With rMS-RPBEl, we obtain for ZnPtIrMg (F-43m) a formation energy of -0.41 eV/atom.
With r2SCAN, we obtain for Ti2LiC (Cm) a density of states within about 0.4 eV of the Fermi level of 0.760 states/eV per atom.
With r2SCAN, we obtain for GePbSi3C4Sn (P1) a calculated band gap of 1.12 eV.
Calculations on ordered Mo0.25W0.75 (Immm) ((010)-plane biaxial strain: -1%) with EAM (force field) yield a volume of 15.7 Å³/atom.
With SOGGA, we obtain for CuTiZr2 (P4/mmm) a volume of 18.0 Å³/atom.
Calculations on Ga4As2BiP (I-4) (-0.8% biaxial strain in the (110) plane) with r2SCAN yield an energy relative to the unstrained cell of 1.411 meV/atom and a mean in-plane stress, positive in tension of -1.185 GPa.
With PBEsol, we obtain for MgLi2I4 (Cmmm) (remark: doubtful: two programs disagree under PBEsol; without LO-TO splitting) a highest zone-center phonon of 298 cm-1.
Calculations on HfZrNiSi3 (Amm2) with SCAN (remark: doubtful: it includes the strain energy of another functional's geometry) yield a formation energy of -0.46 eV/atom.
With HSE06, we obtain for Sr2RuGaO6 (Fm-3m) (remark: not the ground state) a magnetic moment of 0.30 μB/atom.
Calculations on GaCo2Ge (Fm-3m) ((001)-plane biaxial strain: +3%) with r2SCAN yield a lowest optical phonon at the zone centre (negative if imaginary) of 157.9 cm⁻¹.
With MS0, we obtain for TiCaLa2O6 (R-3) a formation energy of -3.52 eV/atom.
With r²SCAN+D3(BJ)-ATM, we obtain for TaHfYO6 (P42nm) a lowest optical phonon at the zone centre (negative if imaginary) of 69.65 cm⁻¹, a mean electronic relative permittivity of 4.422, a long-wavelength refractive index (mean over directions) of 2.103 and a birefringence (extraordinary less ordinary index) of 0.090.
With PBEsol, we obtain for Cu2HgBr2I2 (P1) a lowest optical phonon at the zone centre (negative if imaginary) of 32.87 cm⁻¹.
Calculations on Zr2TiHfN (Pmmm) with PET-MAD-S 1.6 (machine-learned potential) yield a highest zone-centre vibration of the computed cell of 575.3 cm⁻¹ and an energy of mixing from Hf2Zr2N and Ti2Zr2N in the P4/mmm structure of -9.978 meV/atom.
Calculations on AlW2C (P63/mmc) ((10-10)-plane biaxial strain: -1.5%) with r2SCAN yield a density of states within about 0.2 eV of the Fermi level of 0.552 states/eV per atom, an energy relative to the unstrained cell of 7.779 meV/atom and a mean in-plane stress, positive in tension of -6.609 GPa.
Calculations on K2FrH3 (P-3m1) with PBEsol yield a calculated band gap of 2.13 eV.
Calculations on YFrO2 (P63/mmc) with PBEsol yield a formation energy of -2.64 eV/atom.
With r²SCAN+rVV10, we obtain for GaSb3STe5 (R3m) (P = 4 GPa) a volume of 27.2 Å³/atom.
Calculations on Cu10RhPt (C2/m) with PBEsol yield a formation energy of -0.03 eV/atom.
Calculations on Ga6Si5 (R-3c) with PBEsol (remark: doubtful: the gap is so narrow that the bands may be inverted) yield an electron effective mass of 0.16 m_e.
Calculations on SnHgCu2SeTe3 (Cm) with LDA (remark: doubtful: it includes the strain energy of another functional's geometry) yield a formation energy of -0.15 eV/atom.
With r2SCAN, we obtain for Na2AgRhCl6 (R3) a volume of 24.8 Å³/atom.
Calculations on AuKCsP (P21/m) with r2SCAN (remark: without LO-TO splitting) yield a highest zone-center phonon of 306 cm-1.
Calculations on WN2 (P-6m2) with PBEsol yield a static dielectric constant of 13.7.
With MS0, we obtain for AlTlO2 (P63/mmc) a volume of 12.5 Å³/atom. Experimentally, AlTlO2 (R-3m) has a volume of 14.90 Å³/atom (diffraction).
Calculations on InAlBAs3 (Cm) with r2SCAN yield a lowest optical phonon at the zone centre (negative if imaginary) of 71.74 cm⁻¹, a mean lattice thermal conductivity at 300 K of 22.35 W/(m K) and a mean lattice thermal conductivity at 300 K with a single isotope of each element of 22.45 W/(m K).
Calculations on W6SiAs (Pm-3) (in the V6SiAs lattice) with HSE06 yield a calculated band gap of 0.00 eV.
Calculations on Pt3PdTe4 (C2/m) with PET-MAD-S 1.6 (machine-learned potential) yield a lowest optical phonon at the zone centre (negative if imaginary) of 38.56 cm⁻¹.
With DD-RSH-CAM, we obtain for GaNaH4 (Cmcm) a calculated band gap of 7.78 eV.
With optB86b-vdW, we obtain for ordered InP0.25Sb0.75 (R3m) ((0001)-plane biaxial strain: -4.5%) a calculated band gap of 0.00 eV.
Calculations on SnTaNbO6 (Cm) (+1% biaxial strain in the (001) plane, other dimensions held) with HSE06 (remark: doubtful: a control may not isolate what it is meant to, or may not be quite as described) yield a lowest optical phonon at the zone centre (negative if imaginary) of -69.22 cm⁻¹.
Calculations on NiFeP (P4/nmm) with LAK (remark: doubtful: it includes the strain energy of another functional's geometry) yield a formation energy of -0.18 eV/atom.